Simulation summary

Q: What does DFT-HSE06 give for alpha-cristobalite silicon dioxide ((001) in-plane biaxial strain of +1%, no out-of-plane cell relaxation)?
A: The computed bandgap energy is 7.35 eV.
Experimentally, unstrained SiO2 (amorphous, fused silica) has a band gap of 9.0 eV (298 K).

Task: estimate the sX-LDA result for r-boron nitride (R3m, rhombohedral) (uniaxial strain ε = -2% along [11-20]).
Answer: computed bandgap energy 4.95 eV
Experiment gives unstrained BN (3-layer polytype, R3m) an optical gap of 5.95 eV (8 K, micro-photoluminescence).